DFT results

Within N12-SX, Na2ZnSnS4 (sodium zinc tin sulfide) [I-42m] is found to have a theoretical direct gap E_g,dir of 2.756 eV. Experiment gives Na2ZnSnS4 (tetragonal, I-4) a band gap of 3.1 eV.
Al2GaBN4 [I-4] was studied in hybrid DFT (HSE06), where its theoretical direct gap E_g,dir equals 4.319 eV.
ScSbO3 [R3m] was studied in PBE0, where its theoretical direct gap E_g,dir equals 5.475 eV.
Within AM05, Al3AsSb2 [Pmm2] is found to have a theoretical direct gap E_g,dir of 0.657 eV.
SnK2Cl2I4 [C2/m] was studied in HLE16, where its theoretical direct gap E_g,dir equals 1.134 eV.
Within DD-r²SCANH, ordered AgGaS0.5Se1.5 [C2] (+1.6% biaxial strain in (001), no Poisson relaxation) is found to have a theoretical direct gap E_g,dir of 1.699 eV.
Within DD-PBE0, CsBaCl3 (cesium barium chloride) [P4/mbm] (at the lattice parameters of CsSrCl3) is found to have a theoretical direct gap E_g,dir of 8.292 eV.
C4Te6 [P2_1/c] was studied in evGW0@r²SCAN, where its theoretical direct gap E_g,dir equals 1.142 eV.
Al2AsBi [R3m] was studied in B3PW91, where its theoretical direct gap E_g,dir equals 0.752 eV.
ordered Zn0.5Hg0.5S [P3m1] was studied in hybrid DFT (HSE06), where its theoretical direct gap E_g,dir equals 1.253 eV.
Cd4Mg2S3Se3 [P3m1] (pressure: 4.5 GPa) was studied in PBEsol+D3, where its theoretical direct gap E_g,dir equals 1.399 eV.
Within hybrid DFT (HSE06), YCuHfS4 (yttrium copper hafnium sulfide) [Imma] is found to have a theoretical direct gap E_g,dir of 0.989 eV.
Within DFT (PBEsol), ordered Mg0.25Cd0.5Zn0.25Se [Pm] (pressure: 1 GPa) is found to have a theoretical direct gap E_g,dir of 1.061 eV.
Within ωB97X, ordered GaTe0.25S0.75 [P3m1] (-2.25% biaxial strain in (0001), no Poisson relaxation) is found to have a theoretical direct gap E_g,dir of 5.231 eV.
HgNaSbO4 [I-4] was studied in evGW0@r²SCAN, where its theoretical direct gap E_g,dir equals 3.179 eV.
Within GW (G0W0@HSE06), ordered In0.2Ga0.4Al0.4P [Cm] is found to have a theoretical direct gap E_g,dir of 2.467 eV.
Within hybrid DFT (HSE06), BeMgSi2As4 [I-4] is found to have a theoretical direct gap E_g,dir of 1.819 eV.
Ca3SnF2 [Cmcm] was studied in hybrid DFT (HSE06), where its theoretical direct gap E_g,dir equals 1.488 eV.
Within B1WC, NbOClBr2 [C2] is found to have a theoretical direct gap E_g,dir of 3.170 eV.
thallium lead iodide [R-3] was studied in mTASK, where its theoretical direct gap E_g,dir equals 3.838 eV. As measured, TlPbI3 (Cmcm) has a band gap of 2.23 eV (powder, 295 K, diffuse reflectance).
In2SMoO8 [Cmmm] was studied in DFT (r2SCAN), where its theoretical direct gap E_g,dir equals 0.739 eV.
Within hybrid DFT (HSE06), Na2SrBiF (sodium strontium bismuth fluoride) [P4/mmm] is found to have a theoretical direct gap E_g,dir of 1.045 eV.
Within DD-r²SCANH, Ga3SiCN3 [Pm] is found to have a theoretical direct gap E_g,dir of 4.343 eV.
Within optB86b-vdW, Zn3Mg2STe4 [R3m] is found to have a theoretical direct gap E_g,dir of 0.419 eV.
Within r²SCAN+D3(BJ)-ATM, zinc-blende BP [F-43m] is found to have a theoretical direct gap E_g,dir of 3.618 eV. Experimentally, BP (F-43m) has a smallest direct gap of 4.25 eV (film, photo- and electroreflectance).
Within hybrid DFT (HSE06), Ba2HgO3 (barium mercury oxide) [R-3m] is found to have a theoretical direct gap E_g,dir of 3.508 eV.
Within hybrid DFT (HSE06), TiSnO4 [I-4m2] is found to have a theoretical direct gap E_g,dir of 4.299 eV.
InGaAlP3 (indium gallium aluminum phosphide) [Pmm2] (at the lattice parameters of InGaAlAs3) was studied in hybrid DFT (HSE06), where its theoretical direct gap E_g,dir equals 1.690 eV.
Within DFT (r2SCAN), Sr3Y2O6 (strontium yttrium oxide) [I4/mmm] (at the lattice parameters of Sr3Sc2O6) is found to have a theoretical direct gap E_g,dir of 3.814 eV.
Within HSE12, ZnAg2SiS2Se2 [Fmm2] (at the lattice parameters of Ag2ZnGeS2Se2) is found to have a theoretical direct gap E_g,dir of 1.997 eV.
Within HSE06+D3, rhombohedral molybdenum disulphide (+1.2% [1-100]/[0001] shear strain) is found to have a theoretical direct gap E_g,dir of 2.287 eV, a strain energy E_s of 0.118 meV/atom and a stress in shear of 0.167 GPa.
Within GW (G0W0@HSE06), LiNCO [Cmcm] is found to have a theoretical direct gap E_g,dir of 8.456 eV.